Simulation summary

r2SCAN+rVV10 predicts that AgInTeSe (I2_12_12_1, no. 24) has a volume of 30.4 Å³ per atom.

r²SCAN predicts that Sc2TaC3 (Immm) has a volume of 11.9 Å³ per atom.

HSE06+D3 gives IrSbS3 (Pnma, no. 62) a volume of 18.6 Å³ per atom.

r²SCAN gives ZrGeO4 (I41/a) a volume of 10.5 Å³ per atom. In experiments on it, the volume is 10.41 Å³/atom (diffraction).

r²SCAN gives CaLaSe2 (R-3m, no. 166) a volume of 27.2 Å³ per atom.

r²SCAN gives Zr2SnO2 (I4/mmm, no. 139) a volume of 16.0 Å³ per atom.

r²SCAN gives BaMg2Si2O7 (Pnma) a volume of 13.3 Å³ per atom. Experimentally, BaMg2Si2O7 (C2/c) has a volume of 13.19 Å³/atom (diffraction).

r2SCAN+rVV10 gives CdTe3 (Cc, no. 9) a volume of 32.3 Å³ per atom.

r2SCAN+rVV10 gives Ba5Sb3 (P6_3/mcm, no. 193) a volume of 42.5 Å³ per atom.

r2SCAN+rVV10 gives ScTa2S6 (P-31m, no. 162) a volume of 20.5 Å³ per atom.

r²SCAN predicts that In2SnSe3 (P-3m1, no. 164) has a volume of 25.9 Å³ per atom.

r²SCAN gives Ag3Sn2Ge3P6 (I-43m, no. 217) a volume of 20.9 Å³ per atom. In experiments on Ag3Sn2Ge3P6 (I-43m), the volume is 20.26 Å³/atom (diffraction).